DFT results

crystal	space group	case	expt.	method	remark	result
HfSiSe	P4/nmm, No. 129	(1 0 0) slab, 7.2 Å film	-	revTPSS	-	ionisation energy 4.65 eV
LiFeO2	I41/amd	Mn substituting for Fe, 1 in 8	-	PBEsol	-	near-Fermi-level density of states (DOS, window half-width ≈ 0.4 eV) 0.528 states/eV per atom; spin polarization around the Fermi energy -45.78 %; total spin magnetic moment of the cell 25.47 μB; largest atomic spin magnetic moment 3.512 μB
rhombohedral Sb2Te3	R-3m	I substituting for Te (3-fold site), 1 in 21	-	PBE+D3(BJ)	-	a-axis lattice constant 4.313 Å; cell length c 29.86 Å; mean dopant–neighbour distance over the 3 closest atoms 3.213 Å; relative change in mean atomic volume 0.836 %
Ge4SSeTe2	Pm, No. 6	neutral Te-on-Se antisite defect, 32-atom cell, from the pure elements	-	PET-OMat-S (machine-learned potential)	doubtful: it includes the strain energy of another functional's geometry	energy of formation 0.29 eV
AlGa2N3	Cmc21, No. 36	-	-	r2SCAN+D3(BJ)	-	mean atomic volume 10.9 Å³ per atom
Al2O3	R-3, No. 148	-	Al2O3 (sapphire, R-3c): band gap 9.0 eV	PBE0@PBE	-	calculated bandgap 8.48 eV
Hf3TiC4	P4/mmm	-	-	PBEsol	-	a-axis lattice constant 3.215 Å; cell length c 9.060 Å; density 11.20 g/cm^3; average nearest-neighbor distance 2.222 Å; minimum distance between any two atoms 2.198 Å
Mn3Sn	P63/mmc, No. 194	-	-	PBEsol	-	magnetic moment 1.25 μB per atom
GaNbO4	C2/m, No. 12	-	-	PBE	-	calculated minimum direct band gap 3.802 eV
La2OS2	Pnma, No. 62	-	-	PBEsol	-	a-axis lattice constant 15.60 Å; unit cell dimension b 4.051 Å; cell length c 7.036 Å; density 5.348 g/cm^3; average nearest-neighbor distance 2.552 Å; S–neighbour distance averaged over the 3 closest atoms 2.881 Å
NbRu2Ir	P4/mmm	neutral Ir vacancy, 32-atom cell	-	PBEsol	-	average outward displacement of the defect's nearest neighbors -0.021 Å; maximum host-atom displacement Δr_max 0.042 Å
GeP	C2/m	sheet, 2 layers	bulk GeP (C2/m): band gap 0.9 eV	HSE06@PBE	-	calculated minimum direct band gap 1.472 eV
FeNi2	Pmmm, No. 47	-	FeNi2 (alloy, Fm-3m): saturation moment per atom 1.444 μB (2 K, SQUID)	PBEsol	-	magnetic moment 1.27 μB per atom
Pb3SSeTe	I4mm, No. 107	(1 0 0) slab, 8.7 Å film	-	PBEsol	-	CBM depth below vacuum 3.96 eV
BaSrAlGa7	Cm, No. 8	-	-	PBE	-	density 5.430 g/cm^3; average nearest-neighbor distance 2.795 Å; a-axis lattice constant 11.88 Å; unit cell dimension b 4.541 Å; cell length c 9.072 Å; conventional unit cell angle β 112.3 °
TiGeSi	Fdd2, No. 43	(0 1 0) slab, 8.6 Å film	-	PBEsol	-	average nearest-neighbor distance 2.562 Å; extent of the slab's atomic coordinates along the surface normal 6.727 Å; minimum distance between any two atoms 2.537 Å
CaMgScGe2	Cmmm	-	-	PBE	doubtful: it includes the strain energy of another functional's geometry	ΔEf -0.57 eV atom⁻¹
PAsO4	Pnma, No. 62	-	-	HSE06@PBE	-	calculated bandgap 6.36 eV
stannite Cu2HgGeS4	I-42m, No. 121	under +1.5% of biaxial strain in the (001) plane	unstrained Cu2HgGeS4 (high-temperature orthorhombic, Pmn21): band gap 1.6 eV	r2SCAN	-	calculated largest spacing between adjacent energy levels near the Fermi level 0.258 eV; calculated HOMO-LUMO energy gap ΔEHL 0.258 eV
BiScAl2O6	R3, No. 146	neutral Li in an interstitial position, 40-atom cell	-	PBE+rVV10L	doubtful	total spin magnetic moment of the cell 0.314 μB; largest atomic spin magnetic moment 0.038 μB
Ti2HfCN2	P-3m1, No. 164	neutral vacancy on the Ti sublattice, 24-atom cell	-	PBEsol	-	near-Fermi-level density of states (DOS, window half-width ≈ 0.4 eV) 0.184 states/eV per atom
Cd2HfGeO6	R3, No. 146	-	-	LDA	-	hole effective mass (harmonic mean over directions) 2.254 m0
GeSiO4	P-421m, No. 113	neutral vacancy on the O sublattice (next to 1 Ge and 2 Si), 24-atom cell	-	PBEsol	-	average outward displacement of the defect's nearest neighbors -0.047 Å; maximum host-atom displacement Δr_max 0.449 Å
Cd2SeTe	P3m1	-	-	PBE	-	calculated HOMO-LUMO energy gap ΔEHL 0.173 eV